1. GaBPAs in P3m1, no. 156, -2.4% isotropic strain within the (0001) plane: r2SCAN lattice constant a 3.497 Å, lattice constant c 6.118 Å, density 4.779 g/cm³, mean distance to the nearest neighbour 2.143 Å, shortest distance from P to its first shell of neighbours 2.105 Å, longest distance from P to its first shell of neighbours 2.330 Å
2. Nb3Mn8Al in P3m1, no. 156, -1% isotropic strain within the (0001) plane: PBE lattice constant a 4.717 Å, lattice constant c 7.931 Å, density 8.097 g/cm³, mean distance to the nearest neighbour 2.460 Å, shortest distance from Al to its first shell of neighbours 2.765 Å, longest distance from Al to its first shell of neighbours 2.882 Å
3. Pb2ZrTiO6 in R3m, no. 160, -1.6% isotropic strain within the (0001) plane: PBEsol lattice constant a 5.616 Å, lattice constant c 14.36 Å, density 8.252 g/cm³, mean distance to the nearest neighbour 2.053 Å, shortest distance from O to its first shell of neighbours 1.885 Å, longest distance from O to its first shell of neighbours 2.040 Å
4. Ti5MoN6 in C2/m, no. 12: r2SCAN lattice constant a 9.497 Å, lattice constant b 4.257 Å, lattice constant c 6.020 Å, density 6.033 g/cm³, mean distance to the nearest neighbour 2.097 Å, β of the conventional cell 108.5 °
5. moissanite-6H (SiC): r2SCAN lattice constant a 3.078 Å, lattice constant c 15.10 Å, density 3.224 g/cm³, mean distance to the nearest neighbour 1.885 Å, shortest distance from Si to another atom 1.884 Å; vs experiment: a = 3.081, c = 15.117 Å (6H, high purity), density 3.22 g/cm³ (6H, ceramic, commercial pressure-densified, proprietary additives)
6. CuZr in Cm, no. 8, +1.6% [100] uniaxial strain: PBEsol lattice constant a 6.531 Å, lattice constant b 8.134 Å, lattice constant c 5.256 Å, density 7.588 g/cm³, mean distance to the nearest neighbour 2.606 Å, shortest distance from Zr to its first shell of neighbours 2.665 Å; vs experiment: unstrained CuZr (amorphous, metallic glass): density 7.33 g/cm³
7. CuPt-type In0.5Ga0.5As, 1 GPa: PBEsol lattice constant a 4.133 Å, lattice constant c 20.33 Å, density 5.538 g/cm³, mean distance to the nearest neighbour 2.487 Å, mean distance from the As site to its 4 nearest neighbours 2.536 Å
8. Ti3O in P312, no. 149: PBEsol lattice constant a 5.097 Å, lattice constant c 14.09 Å, density 5.014 g/cm³, mean distance to the nearest neighbour 2.089 Å, shortest distance from Ti to its first shell of neighbours 2.088 Å, longest distance from Ti to its first shell of neighbours 2.094 Å; vs experiment: a = 5.142, c = 14.308 Å (cell quoted from ICSD entry 36055)
9. AlB5P6 in Amm2: PBE+D3(BJ) lattice constant a 6.809 Å, lattice constant b 3.276 Å, lattice constant c 17.49 Å, density 2.271 g/cm³, mean distance to the nearest neighbour 1.881 Å
10. ordered Ge0.625Si0.375 in P3m1, no. 156: PBEsol lattice constant a 3.944 Å, lattice constant c 12.93 Å, density 4.265 g/cm³, mean distance to the nearest neighbour 2.403 Å
11. Fe3Co2Ni7 in Amm2, no. 38, +2% [001] uniaxial strain: PBEsol lattice constant a 3.417 Å, lattice constant b 14.84 Å, lattice constant c 5.046 Å, density 9.038 g/cm³, mean distance to the nearest neighbour 2.444 Å, shortest distance from Fe to its first shell of neighbours 2.436 Å
12. TaTiV2O8 in Cm, no. 8, -2% isotropic strain within the (001) plane: PBEsol lattice constant a 12.08 Å, lattice constant b 3.713 Å, lattice constant c 6.554 Å, density 5.424 g/cm³, mean distance to the nearest neighbour 1.851 Å, shortest distance from O to its first shell of neighbours 1.721 Å